DFT results

According to PBE, the (101) surface of L10 NiFe [P4/mmm, No. 123] (12.4 Å thick film) has a surface energy per unit area of 2.1 J m⁻².

According to r2SCAN, NaMnO2 [P-1] has a largest atomic spin magnetic moment of 3.632 Bohr magnetons. Measurements on it find an ordered moment of 2.92 μB (for Mn, neutron powder diffraction).

According to PBE, the (10-10) surface of GaSe [P63/mmc] (9.8 Å film) has a surface energy per unit area of 0.3 J m⁻².

At the PET-MAD-S 1.6 (machine-learned potential) level, tungsten on the niobium site (WNb) in WC-type NbN [P-6m2, No. 187] (1 out of 18) shows a substitutional energy of 2.1 eV.

At the PBE level, neutral hydrogen in an interstitial position (H_i) in ZrN [I4/mmm, No. 139] (+3% biaxial strain in the (001) plane, 32-atom supercell) shows a density of states N(E) averaged over approximately E_F ± 0.4 eV of 0.335 states/eV per atom.

According to PBEsol, the (11-20) surface of TiS [P-6m2, No. 187] (11.4 Å thick film) has a work function Φ of 3.7 eV.

According to PBE, Ta2VC3 [Immm, No. 71] has a unit-cell edge length a of 3.104 angstrom, a unit cell dimension b of 4.394 angstrom, a lattice parameter c of 9.299 angstrom, a density of 11.75 g/cc, an average nearest-neighbour interatomic distance of 2.174 angstrom and a shortest interatomic contact of 2.166 angstrom.

At the r2SCAN level, Rb2KAsCl5F [I4mm, No. 107] (remark: doubtful) shows a harmonic average of the effective mass of holes over crystal directions of 4.026 mₑ.